DFT results

| compound | symmetry | theory | remark | calculated band gap [eV] | measured |
|---|---|---|---|---|---|
| C8H6N4O2 | P21/c, #14 | HSE06 | - | 4.15 | - |
| Pr3IrO7 | Cmcm, #63 | HSE06 | 4f levels left out | 1.37 | optical gap = 0.5 eV (roughly, at room temperature, from the optical conductivity, on a single crystal) |
| K3Fe5F15 | Pbam | HSE06 | - | 0.00 | - |
| Hf3Ni2Si3 | Cmcm, #63 | r2SCAN | - | 0.00 | - |
| NbV6Mo | Amm2 | r2SCAN | - | 0.00 | - |
| BiOF | Pnma, #62 | HSE06 | - | 4.57 | BiOF (P4/nmm): band gap = 3.4 eV |
| Cs2NaAu3(CN)6 | P63/mmc | HSE06 | - | 3.09 | - |
| Ag2GaBO4 | I-4, #82 | HSE06 | - | 2.07 | - |
| Sr6Ag5In | Immm, #71 | r2SCAN | - | 0.00 | - |
| LaEuPt2 | Amm2, #38 | r2SCAN | - | 0.00 | - |
| Ba2YBiO6 | C2/m, #12 | HSE06 | - | 3.74 | - |
| AcUPu2O8 | Pmmm, #47 | HSE06 | - | 1.31 | - |
| TiCoZnAl | F-43m | HSE06 | - | 0.00 | - |
| C27H24FeN2 | P1, #1 | HSE06 | - | 3.53 | - |
| SrIrGa6 | P4/mmm, #123 | r2SCAN | - | 0.00 | - |
| BaAuSnTe3 | P21/m, #11 | r2SCAN+rVV10 | - | 0.00 | - |
| Na2Cr(CO3)(SO4) | P21/m | r2SCAN+U | - | 2.39 | - |
| Mn7Ti(PO4)12 | P1, #1 | r2SCAN+U | - | 0.00 | - |
| Sr2CdBr6 | P-3, #147 | HSE06 | - | 3.90 | - |
| KIrO3 | Pn-3, #201 | HSE06 | - | 0.90 | - |
| Sr3Mn2RuO9 | P-3m1, #164 | HSE06 | - | 0.00 | - |
| FrCmTe2 | P63/mmc | r2SCAN+rVV10 | - | 1.68 | - |
| C14H10F2N2 | P21/c | r2SCAN+rVV10 | - | 2.41 | - |
| YBi2O4Br | P4/mmm, #123 | HSE06 | - | 2.29 | - |